Simulation summary

When trigonal AlZr3CN (space group P-3m1) is calculated with DFT (PBEsol) (remark: without LO-TO splitting), the highest phonon wavenumber at q = 0 (without LO–TO splitting) is 611 cm⁻¹. When SiBr3 (space group R-3) (at 1 GPa) is calculated with r²SCAN+D3(BJ) (remark: without LO-TO splitting), the highest phonon wavenumber at q = 0 (without LO–TO splitting) is 565 cm⁻¹. We ran r2SCAN meta-GGA on tetragonal Au4AgSr2Sb3 (space group P-4m2) (remark: without LO-TO splitting) and found that its highest phonon wavenumber at q = 0 (without LO–TO splitting) is 175 cm⁻¹. We ran r2SCAN meta-GGA on orthorhombic LuLaCsF7 (space group Amm2) (remark: without LO-TO splitting) and found that its highest phonon wavenumber at q = 0 (without LO–TO splitting) is 485 cm⁻¹. In the lab, unstrained CuLaO2 (3-layer polytype, R-3m) shows a highest zone-centre phonon of 652 cm⁻¹ (powder, Raman). When delafossite CuLaO2 (+1% strain applied along the [11-20] axis) is calculated with HSE06 hybrid DFT (remark: without LO-TO splitting), the highest phonon wavenumber at q = 0 (without LO–TO splitting) is 642 cm⁻¹. When hexagonal Ga2Au3Ba (space group P6/mmm) is calculated with HSE06 hybrid DFT (remark: without LO-TO splitting), the highest phonon wavenumber at q = 0 (without LO–TO splitting) is 159 cm⁻¹. We ran PET-MAD-S 1.6 (machine-learned potential) on tetragonal ZnPd2MgCa (space group I-4m2) (remark: without LO-TO splitting) and found that its highest phonon wavenumber at q = 0 (without LO–TO splitting) is 273 cm⁻¹. We ran rVV10 on tetragonal zirconium nitride iodide (ZrNI) (space group P4/nmm) (remark: without LO-TO splitting) and found that its highest phonon wavenumber at q = 0 (without LO–TO splitting) is 640 cm⁻¹.